DFT results

1. V2MoS6 (No. 187): HSE06 (remark: doubtful) theoretical band gap 0.5 eV
2. RuIrNi4Al2C (P4/mmm), +1.2% uniaxial strain along [110]: PBEsol theoretical band gap 0.0 eV
3. chalcopyrite ZnGeAs2 (No. 122), +2.4% [100] uniaxial strain, lateral dimensions fixed: r²SCAN0 theoretical band gap 1.6 eV [measured: unstrained ZnGeAs2 (I-42d): band gap 1.15 eV]
4. CdSn3Se4 (No. 166), R3m ordering, 25% unlike pairs: r2SCAN (remark: doubtful: the gap is so narrow that the bands may be crossed or inverted) theoretical band gap 0.1 eV
5. ordered RbZnP0.5As0.5 (No. 156): HSE06 theoretical band gap 0.6 eV
6. LuScMn4C4 (No. 22): AM05 theoretical band gap 0.0 eV
7. LiSr2AgP2 (No. 38): DSH theoretical band gap 1.2 eV
8. Rb2Ag2HfSe4 (No. 21): AK13 theoretical band gap 3.0 eV
9. Hf4VSSe9 (No. 156), with the lattice vectors of Hf4ZrSSe9: HSE06+D3(BJ) theoretical band gap 0.0 eV
10. Mg2RhCuO6 (No. 146), under uniaxial strain of +2% in the [11-20] direction: PBEsol theoretical band gap 0.0 eV
11. RuNiPt5Al (No. 25): PBEsol theoretical band gap 0.0 eV
12. Sr3Fe2SnO9 (No. 164): HSE06 theoretical band gap 0.0 eV
13. ordered Ga0.5Al0.5P0.75Sb0.25 (No. 8): LAK theoretical band gap 1.3 eV
14. Ti4IrNi3 (No. 166), (0001) in-plane biaxial strain of -1.6%: HSE06 theoretical band gap 0.0 eV
15. ordered PtS1.6Se0.4 (No. 164), under uniaxial strain of +3% in the [1-100] direction: sX-LDA theoretical band gap 0.2 eV
16. CrInO4 (P-3m1): r2SCAN theoretical band gap 1.4 eV
17. RbHg2ScTe4 (No. 23), [010]–[100] shear strain: +2.25%: sX-LDA theoretical band gap 1.7 eV
18. Sn2BiSbS5 (No. 36): LDA (remark: doubtful: the gap is so narrow that the bands may be crossed or inverted) theoretical band gap 0.1 eV
19. MgBeSi2As4 (I-4), -3% biaxial strain in the (001) plane: r2SCAN theoretical band gap 1.3 eV
20. NbP6O12 (No. 148), (0001) in-plane biaxial strain of +2.4%: rVV10 theoretical band gap 0.0 eV
21. CuCd2GaS4 (Pmn21): M11 theoretical band gap 6.9 eV
22. LuB12 (No. 225): PBEsol theoretical band gap 0.0 eV [measured: band gap 0 eV (a metal, no gap)]
23. NiAs-type IrSn (No. 194), (11-20) in-plane biaxial strain of +1.5%: HSE06 theoretical band gap 0.0 eV
24. BaMoAsO6 (No. 163): HSE06 theoretical band gap 1.7 eV
25. Pt (Im-3m): HSE03 theoretical band gap 0.0 eV [measured: Pt (phase not stated): band gap 0 eV (a metal, no gap)]
26. ordered MoS0.5Se1.5 (No. 156): GLLB-SC theoretical band gap 1.1 eV
27. α-V2O5 (Pmmn): DD-RSH-CAM theoretical band gap 4.3 eV [measured: optical gap 2.11 eV (orthorhombic Pmmn, powder, 300 K, UV-vis diffuse reflectance)]
28. Mg5ZnS2Te4 (No. 156): LDA theoretical band gap 1.4 eV
29. Sc3CuZn2CdSi2 (No. 38): BEEF-vdW theoretical band gap 0.0 eV
30. Ca5B3O9F (No. 8): HSEsol theoretical band gap 5.9 eV
31. ordered Hf0.5Zr0.5S0.5Te0.5Se (No. 6), (100) in-plane biaxial strain of -0.75%: SCAN+rVV10 (remark: doubtful: the gap is so narrow that the bands may be crossed or inverted) theoretical band gap 0.0 eV
32. K2Cd (No. 191): r2SCAN theoretical band gap 0.0 eV